Calculated properties

compound, space group, case, lab value, theory, result
KBa4O5, I4/m, (100) surface, -, r2SCAN+rVV10, surface energy σ 0.54 J/m²
ScZr4N4, I4/m, -, -, "r2SCAN, from the Fermi surface", average plasma frequency ω_p 4.11 eV
MgPt7Ge2, No. 139, -, -, DFT (r2SCAN), minimum Grüneisen parameter of zone-center modes above 50 cm⁻¹ 2.04; Grüneisen parameter γ of the highest Γ-point mode 2.25; pressure derivative of the highest zone-centre vibrational frequency 2.92 cm⁻¹ per GPa; maximum zone-center phonon frequency without the nonanalytic correction 260 cm⁻¹; Raman pressure coefficient ∂ω/∂p (highest-frequency Raman line) 2.58 cm⁻¹ per GPa; bulk modulus K under hydrostatic loading 200 GPa
Hf2Zn3, No. 63, (131) surface, -, DFT (r2SCAN), surface energy σ 1.67 J/m²
In3Se4, No. 166, -, -, isotropic Eliashberg theory in r2SCAN, "isotropic Eliashberg T_c (r2SCAN, SOC-corrected where applicable) 1.9 K"
ThPd, No. 62, -, -, "r2SCAN, intrinsic part, bands filled at 300 K", r2SCAN spin Hall conductivity with spin polarization parallel to the spin current 411 ħ/e S/cm; intrinsic spin Hall conductivity calculated with r²SCAN 489 ħ/e S/cm
Hg3SbBr2Cl, Pm, -, -, hybrid DFT (HSE06), theoretical band-gap energy 1.16 eV
InAlO3, No. 194, -, -, DFT (r2SCAN), "r2SCAN-BTE phonon thermal conductivity at 300 K, maximised over all directions 30.20 W/mK; lattice thermal conductivity enhancement on isotopic purification at 300 K (r2SCAN) 0.2 %"
Sc5S6, No. 12, -, -, DFT (r2SCAN), width of the transparency window above the lowest plasmon 0.74 eV; width of the spectral range with hyperbolic behavior 0.00 eV; chroma C* 31; CIELAB lightness 34; a* 26; b* -17
LaMg2Bi2, P-3m1, (10-12) surface, -, DFT (r2SCAN), work function Φ 3.57 eV
ordered Mg0.25Zn0.75Te, No. 215, -, "Mg0.25Zn0.75Te (alloy, F-43m): band gap 2.4 eV (UV-vis-NIR transmittance)", hybrid DFT (HSE06), "theoretical smallest direct band-gap energy E_g,dir 2.31 eV"
PrAuSn, No. 186, -, -, DFT (r2SCAN), E_form -0.92 eV atom⁻¹
sodium zinc orthosilicate, No. 7, -, -, DFT (r2SCAN), net spin moment 0.00 μ_B/atom
ScHfRh2, No. 225, (331) surface, -, DFT (r2SCAN), work function Φ 3.72 eV
silicon diselenide, No. 164, -, -, DFT (r2SCAN), "electron-phonon coupling strength calculated with r2SCAN at a hole concentration of 0.1 per atom 0.71; logarithmic average phonon frequency ω_log at 0.1 holes per atom in r2SCAN 14.5 meV; T_c (anisotropic, r2SCAN, 0.1 holes/atom) 5.7 K; superconducting T_c at 0.1 holes/atom (r2SCAN) 5.2 K"
stannite Cu2FeSnTe4, -, -, -, DFT (r2SCAN), net spin moment 0.00 μ_B/atom
BTO, No. 38, -, "BaTiO3 (P4mm): smallest direct gap 3.05 eV (298 K, optical absorption), density 5800 kg/m³ (literature input to plate model); BaTiO3 (perovskite, P4mm): band gap 3.3 eV (approximate)", r2SCANh, "theoretical smallest direct band-gap energy E_g,dir 4.00 eV; theoretical E_g (with SOC) 3.54 eV; density 5.99 g/cm^3; formation energy with respect to competing phases -40 meV per atom"
Sc3AlSi2, No. 71, (001) surface, -, DFT (r2SCAN), work function Φ 2.85 eV
Zr2TiN2, No. 12, (010) surface, -, DFT (r2SCAN), surface energy σ 1.69 J/m²
BaY2Se4, Pnma, -, -, r2SCAN+rVV10, incompressibility 57 GPa
Ag2GaBO4, I-4, -, -, Boltzmann equation in r2SCAN, "relative coherence contribution to the lattice thermal conductivity at 300 K (BTE, r2SCAN) 19.92 %; κ_L,max/κ_L,min (r2SCAN, 300 K) 1.31; smallest principal value of the lattice thermal conductivity tensor at 300 K calculated with the r²SCAN functional 1.22 W/mK; mean phonon Γ/ω (r2SCAN, 300 K) 5.0 %; orientation-averaged phonon thermal conductivity at 300 K from r²SCAN Boltzmann transport calculations 1.47 W/mK"
PbLu2Te4, No. 10, -, -, r2SCAN+rVV10, mean atomic volume 34.1 Å3/atom
β-TaON, P21/c, -, band gap 2.4 eV, r2SCANh, theoretical band-gap energy 3.07 eV
cadmium metaarsenate, No. 162, -, -, DFT (r2SCAN), E_form -1.40 eV atom⁻¹
V2AlB6, No. 191, (0001) surface, -, DFT (r2SCAN), work function Φ 4.86 eV
Li8In3, No. 166, -, -, r2SCAN+rVV10, incompressibility 27 GPa
Ni7Ge3, No. 12, -, -, DFT (r2SCAN), net spin moment 0.00 μ_B/atom
ruthenium arsenide, No. 62, -, -, DFT (r2SCAN), maximum atomic magnetic moment μ_max 0.32 Bohr magnetons; saturation magnetization 0.00 T; magnitude of the spin polarization at the Fermi level 0.00 %; magnetic energy difference ΔE = E_other − E_FM (lowest-energy other order) -13 meV per magnetic atom
Ag3Se4Cl, No. 160, -, -, DFT (r2SCAN), theoretical band-gap energy 0.76 eV
ordered Mg0.25Cd0.25Zn0.5Te, No. 82, temperature: 300, -, "derived from AMSET without the carriers' screening of phonons (r2SCAN's bands fitted to HSE06's, with spin-orbit coupling), and from the phonons' Boltzmann equation (r2SCAN+rVV10)", p-type zT_max at 900 K with κ_lat extrapolated from 300 K 0.583
CsSbS2, P21/c, (10-2) surface, -, DFT (r2SCAN), surface energy σ 0.17 J/m²
CsY3Cu2Te6, No. 12, -, -, DFT (r2SCAN), G 19 GPa; Young's modulus 47 GPa